Simulation summary

ordered Sn0.5Ge0.5O2 (No. 31), +2% uniaxial strain parallel to [100] by PBEsol -> calculated smallest direct gap 0.844 eV
BaSrTi2O6 (R3m), +2% biaxial strain in the (0001) plane by HSEsol -> calculated smallest direct gap 3.638 eV [experiment: BaSrTi2O6 (alloy, Pm-3m): smallest direct gap 3.96 eV (film, optical transmittance)]